Formula & Symmetry & Theory & Remark & Result & measured \\
\hline
L12 WCo3 & - & PBE & - & volumetric mass density 12.89 g/cm^3; E_compound − E_competing phases 39 meV/atom; cohesive energy Ec 5.92 eV per atom; density of states at the Fermi energy 0.58 per eV per atom & - \\
CsCl-type osmium monosilicide & - & r2SCAN & - & net magnetization 0.0 Bohr magnetons per atom & - \\
ZnSbF7 & Imma, no. 74 & r2SCAN+rVV10 & - & E_form -2.5 eV per atom & - \\
Y4Ge3SiO14 & R-3m, no. 166 & HSE06 & - & calculated direct gap Eg^dir 5.54 eV & - \\
BAs grown in a hydrogen ambient (10^−2 bar, 750 °C, anion share 1) with Be at a doping level of 10^19.3 cm⁻³ and given a post-growth anneal at 750 °C & - & HSE (25% exact exchange, 33% in cubic BN) & - & acceptor transition level relative to the VBM 0.0488 eV & - \\
4H-SiC grown at T = 1800 °C with anion share 1 and doped with Al to 10^17.7 cm^-3 & - & our DFT code (r2SCAN) & - & log₁₀(p/cm⁻³) 17.24; log₁₀(solubility/cm⁻³) 20.28; μ − μ_sat -1.72 eV & - \\
GeO2 grown in a hydrogen ambient (10^−1 bar, 800 °C, anion share 1) with Ga at a doping level of 10^15.2 cm⁻³ and given a post-growth anneal at 750 °C & - & VASP (PBEsol) & hydrogen from H2 or its compound with the anion, whichever gives it the lower chemical potential; an upper limit & log₁₀ of the charge carried by compensating defects in e per cm³ 12 & - \\
Hf2PS2 (0001) & R-3m, no. 166 & r2SCAN & - & surface energy per unit area 0.0 J m-2 & - \\
KNi2Ge2 & I4/mmm, no. 139 & r2SCAN+rVV10 & - & net magnetization 0.0 Bohr magnetons per atom & - \\
YMgI5 & P2/m, no. 10 & HSE06 & - & calculated direct gap Eg^dir 2.39 eV & - \\
Ba2Pd2Al (011) & Fdd2, no. 43 & r2SCAN & - & surface energy per unit area 0.7 J m-2 & - \\
Ga3AsTe2 & P6_3/mcm, no. 193 & r2SCAN & - & net magnetization 0.0 Bohr magnetons per atom & - \\
LiAl3Ti2O9 & P-3 & r2SCAN & - & weighted surface energy γ̄ (Wulff shape) 0.83 J m-2; surface area fraction of the dominant form on the equilibrium crystal shape 61 %; flatness of the crystal's equilibrium form 3.27; degree of elongation of the equilibrium particle shape 1; Wadell sphericity of the Wulff polyhedron 0.73; formation energy E_f of 5 nm NPs -3.104 eV per atom & - \\
SmCuO2 & R-3m, no. 166 & r2SCAN & - & V/N 16 A^3/atom & volume = 16.51 Å³/atom (diffraction) \\
SnS grown in a hydrogen ambient (10^−2 bar, 250 °C, anion share 1) with Na at a doping level of 10^18.35 cm⁻³ and given a post-growth anneal at 250 °C & - & VASP (PBEsol with hybrid band edges) & hydrogen from H2 or its compound with the anion, whichever gives it the lower chemical potential; in holes, at the solubility limit & log10 of the maximum achievable doping in cm⁻³ 19.51 & - \\
Heusler LuPd2In (111) & - & r2SCAN & - & surface energy per unit area 1.5 J m-2 & - \\